Simulation summary

When a 2D form of monoclinic ReMo3S8 in Pm (2 layers) is calculated with PBE+D3(BJ), the theoretical VBM–CBM gap is 0.0 eV.
We ran r2SCAN+rVV10 on PdAuSn8 in C222 and found that its theoretical VBM–CBM gap is 0.0 eV.
When the (110) surface of Pb2SnSe2Te in I4/mmm (9.2 Å film) is calculated with r2SCAN, the theoretical VBM–CBM gap is 0.4 eV.
We ran PBEsol on the (010) surface of Pd4Ni2Si3 in Amm2 (21.2 Å film) and found that its theoretical VBM–CBM gap is 0.0 eV.
When a 2D form of rhombohedral Bi2Te2Se in R-3m (2 layers) is calculated with PBE+D4, the theoretical VBM–CBM gap is 0.5 eV. Experiment gives Bi2Te2Se (R-3m) a band gap of 0.3 eV (n-type).
We ran HSEsol on the (11-20) facet of rhombohedral Al2CS in R3m (13.8 Å film) and found that its theoretical VBM–CBM gap is 1.6 eV.
When the (101) facet of tetragonal CoSc2 in I4/mcm (4.2 Å film) is calculated with PBE, the theoretical VBM–CBM gap is 0.0 eV.
We ran r2SCAN+rVV10 on a 2D form of orthorhombic Sn2AsBr in Pmn21 (2 layers) and found that its theoretical VBM–CBM gap is 0.6 eV.
We ran rSCAN on monoclinic Al4AsPSb2 in Pm and found that its theoretical VBM–CBM gap is 1.0 eV.
We ran PBE on hexagonal ordered Si0.5Ge0.5O2 in P63mc and found that its theoretical VBM–CBM gap is 3.9 eV.
We ran r2SCAN on a (001)-oriented slab of Al2Ni (about 12 Å thick ({001} on the underlying tetragonal axes)) and found that its theoretical VBM–CBM gap is 0.0 eV.
When the (010) facet of orthorhombic MoTaZr in Cmmm (13.9 Å film) is calculated with PBE, the theoretical VBM–CBM gap is 0.0 eV.
We ran HSE06 on K2NiF4-type distrontium ruthenate and found that its theoretical VBM–CBM gap is 0.0 eV.
When trigonal Cd3SSeTe in P3m1 is calculated with HSE06, the theoretical VBM–CBM gap is 0.9 eV.
When the (010) facet of orthorhombic Nb2Ta2HfC5 in Imm2 (4.5 Å film) is calculated with PBEsol, the theoretical VBM–CBM gap is 0.0 eV.
We ran PBE on the (010) facet of monoclinic TiWTa4C6 in C2/m (9.4 Å film) and found that its theoretical VBM–CBM gap is 0.0 eV.
When the (0001) surface of rhombohedral Sb in R-3m (3.7 Å film) is calculated with PBEsol, the theoretical VBM–CBM gap is 0.9 eV. As measured, bulk Sb (amorphous) has a band gap of 0.1 eV.
When orthorhombic B4Al4P6SbAs in Imm2 is calculated with LDA, the theoretical VBM–CBM gap is 0.0 eV.
When the (100) facet of orthorhombic scandium tantalate in Cmmm (6.7 Å film) is calculated with PBEsol, the theoretical VBM–CBM gap is 1.4 eV.
When the (111) surface of Ag in Fm-3m (14.0 Å film) is calculated with PBEsol, the theoretical VBM–CBM gap is 0.0 eV. Measurements on bulk Ag (Fm-3m) find a band gap of 0 eV (a metal, no gap).
When the (001) facet of orthorhombic Cu3Ni2 in Immm (18.6 Å film) is calculated with revPBE, the theoretical VBM–CBM gap is 0.0 eV.
We ran LDA on a 2D form of rhombohedral cadmium chloride in R-3m (4 layers) and found that its theoretical VBM–CBM gap is 3.6 eV. Experiment gives bulk CdCl2 (R-3m) a band gap of 6.4 eV (single crystal, near-normal-incidence reflectance).
When a 2D form of tetragonal germanium monoxide in P4/nmm (3 layers) is calculated with GLLB-SC, the theoretical VBM–CBM gap is 2.2 eV.
When the (10-10) facet of hexagonal Cd3Se2Te in P63mc (11.4 Å film) is calculated with r2SCAN, the theoretical VBM–CBM gap is 1.3 eV.
We ran LDA on the (100) facet of orthorhombic indium(I) iodide in Cmcm (9.5 Å film) and found that its theoretical VBM–CBM gap is 1.7 eV.
When the (10-10) surface of HgTe in P3221 (10.9 Å film) is calculated with PBE (remark: doubtful), the theoretical VBM–CBM gap is 0.9 eV. Experiment gives bulk HgTe (phase not stated) a band gap of 0.0 eV (zero-gap material).
We ran PBE on the (110) facet of zinc-blende Si0.5Ge0.5 (6.0 Å film, hydrogen-capped) and found that its theoretical VBM–CBM gap is 1.5 eV. When Si0.5Ge0.5 (alloy, amorphous) is measured, the optical gap is 1.45 eV (film, hydrogenated a-Si,Ge:H, about 50 at.% Ge, glow discharge, Tauc plot).
We ran PBE on rhombohedral cobalt trifluoride in R-3c (remark: not the ground state) and found that its theoretical VBM–CBM gap is 0.0 eV.
When the (11-20) facet of rhombohedral ordered InP0.5Sb0.5 in R3m (8.9 Å film) is calculated with PBEsol, the theoretical VBM–CBM gap is 0.8 eV.
We ran PBEsol on the (001) facet of tetragonal ordered In0.5Ga0.5Bi in P-4m2 (19.1 Å film) and found that its theoretical VBM–CBM gap is 0.0 eV.
When the (001) surface of NiO in Fm-3m (6.3 Å film) is calculated with PBE (remark: not the ground state), the theoretical VBM–CBM gap is 0.0 eV. Experiment gives bulk NiO (rocksalt (cubic), Fm-3m) a band gap of 4.3 eV.
We ran HSE06 on a 2D form of GaInSTe and found that its theoretical VBM–CBM gap is 0.7 eV.